DFT results

Within HSE06 hybrid DFT, MnS6F2 (C2/m) is found to have a net magnetic moment of 0.56 μB per atom.
Fe2CuAgO4 (P-6m2) was studied in HSE06 hybrid DFT, where its net magnetic moment equals 1.25 μB per atom.
Within WC, GaCo3 (Pm-3m) (under biaxial strain of +2% in the (001) plane) is found to have a net magnetic moment of 0.98 μB per atom.
Co3Ga2 (P4/mmm) was studied in DFT-LDA (remark: doubtful), where its net magnetic moment equals 0.40 μB per atom.
NiLi2Br5 (Cm) ((010)-plane biaxial strain: +1.6%, cell clamped out of plane) was studied in r2SCAN meta-GGA, where its net magnetic moment equals 0.00 μB per atom.
Within r2SCAN meta-GGA, Ni2Co3Ir (Amm2) is found to have a net magnetic moment of 1.28 μB per atom.
When USSe (Pnma) is measured, the saturation moment per atom is 0.3633 μB (2 K, SQUID magnetometry). Within MVS, USSe (Pnma) (remark: doubtful: the run may have ended in a false, metastable or unconverged electronic or spin state) is found to have a net magnetic moment of 0.67 μB per atom.
Within TASK, Pb2Cr (P6222) is found to have a net magnetic moment of 1.56 μB per atom.